When PdTa2 (space group I4/mcm) is calculated with MS-PBEl, the D(E) averaged from about 0.2 eV below to about 0.2 eV above EF is 0.910 states/eV per atom.

When Cu2GeSSe2 (space group Cmc21) (biaxial ε∥ = +2.4%, (010) plane) is calculated with DFT (r2SCAN), the lattice parameter along the a axis is 11.86 angstrom, the unit-cell edge length b is 6.544 angstrom, the c-axis lattice parameter is 6.502 angstrom, the ρ is 5.131 g/cc, the average nearest-neighbor distance is 2.319 angstrom and the minimum first-shell coordination distance d_min of Se is 2.370 angstrom.

When ZnScPO (space group P4/nmm) is calculated with DFT (r2SCAN), the ρ is 4.438 g/cc, the average nearest-neighbor distance is 2.271 angstrom, the lattice parameter along the a axis is 3.741 angstrom, the c-axis lattice parameter is 8.412 angstrom and the Sc-site bond length averaged over the 4 nearest neighbours is 2.109 angstrom.

We ran hybrid DFT (HSE06) on PdRuP (space group F-43m) and found that its average volume per atom is 14.1 Å3/atom.

When In5Ga2As3P4 (space group R3m) is calculated with PET-MAD-S 1.6 (machine-learned potential), the single-crystal elastic constant C44 is 27.79 GPa, the Poisson's ratio from the Hill-averaged bulk and shear moduli is 0.286, the empirically estimated Vickers hardness is 4.721 GPa, the longitudinal sound speed in the polycrystalline material is 4.575 km/s, the shear sound speed (polycrystalline) is 2.505 km/s and the Debye temperature ΘD from the average sound velocity is 283.3 K.

When Nb5Ag (space group Cmmm) (+3% uniaxial strain along [100]) is calculated with SG4, the D(E) averaged from about 0.2 eV below to about 0.2 eV above EF is 0.952 states/eV per atom, the strain-induced change in total energy is 7.217 meV/atom and the σ (uniaxial, tension positive) is 4.566 GPa.

When Al4Ni2TaTi (space group Pmm2) (under uniaxial strain of -1% in the [001] direction) is calculated with DFT (r2SCAN), the D(E) averaged from about 0.2 eV below to about 0.2 eV above EF is 0.676 states/eV per atom, the strain-induced change in total energy is 0.941 meV/atom and the σ (uniaxial, tension positive) is -1.904 GPa.

We ran DFT (r2SCAN) on IrCsO2 (space group R-3m) (remark: doubtful) and found that its directional harmonic mean hole mass ⟨1/mh*⟩⁻¹ is 1.357 mₑ.

We ran SevenNet-0 (machine-learned potential) on Pb2H2O2ClBr (space group P3m1) and found that its E_f is -1.15 eV per atom.

We ran optPBE-vdW on ordered WSe0.5S0.5Te (space group Pm) and found that its directional harmonic mean hole mass ⟨1/mh*⟩⁻¹ is 1.000 mₑ and its mixing enthalpy with respect to R3m WSTe and R3m WSeTe is -2.648 meV/atom.

When InIr3 (space group I4/mmm) is calculated with DFT (r2SCAN), the average volume per atom is 15.4 Å3/atom.

We ran rev-vdW-DF2 on SnZn3Te4 (space group P-43m) and found that its average volume per atom is 33.8 Å3/atom.

We ran LAK on InAl4N2As3 (space group I-4m2) and found that its E_f is -0.48 eV per atom.

We ran DD-PBE0 on foordite (tin niobate) and found that its calculated Eg is 2.67 eV. Experimentally, it has an optical gap of 2.3 eV (powder, diffuse reflectance).

We ran PET-OMat-S (machine-learned potential) on InGa2PBi2 (space group I-4m2) and found that its E_f is 0.01 eV per atom.

We ran DFT (r2SCAN) on AlTa2C MAX phase (space group P63/mmc) (biaxial ε∥ = -2%, (11-20) plane) and found that its average volume per atom is 13.9 Å3/atom.

We ran hybrid DFT (HSE06) on Na2B2ZrO6 (space group R-3m) and found that its calculated smallest valence-to-conduction band gap at the same k-point is 5.152 eV.

We ran DFT (PBEsol) on Pd2B (space group Pnnm) and found that its average volume per atom is 12.4 Å3/atom. As measured, it has a volume of 12.47 Å³/atom (diffraction).

When In3MgO (space group Pm-3m) (cell parameters taken from MgY3O) is calculated with DFT (r2SCAN), the D(E) averaged from about 0.2 eV below to about 0.2 eV above EF is 0.407 states/eV per atom.

We ran DFT (r2SCAN) on Bi3AgO6 (space group P2/m) and found that its E_f is -0.97 eV per atom.

We ran SCAN on ordered TiGe0.5Si1.5 (space group P4/mmm) (cell parameters taken from W2GeSi3) and found that its D(E) averaged from about 0.4 eV below to about 0.4 eV above EF is 0.784 states/eV per atom.

When Na3Nb2BiO9 (space group P-3m1) is calculated with DFT (PBEsol) (remark: doubtful), the directional harmonic mean hole mass ⟨1/mh*⟩⁻¹ is 1.531 mₑ.

We ran N12 on ordered Cd0.8Mg0.2S0.2Te0.8 (space group R3m) and found that its average volume per atom is 32.2 Å3/atom.

We ran DFT (PBEsol) on AlAg2Sr (space group R-3m) and found that its single-crystal elastic constant C13 is 22.48 GPa, its single-crystal elastic constant C33 is 63.13 GPa, its single-crystal elastic constant C44 is 15.58 GPa, its directionally averaged bare plasma frequency is 6.160 eV, its ωp (basal plane) is 7.094 eV and its mean ρ0 × λ over crystal directions is 11.31 10⁻¹⁶ Ω m².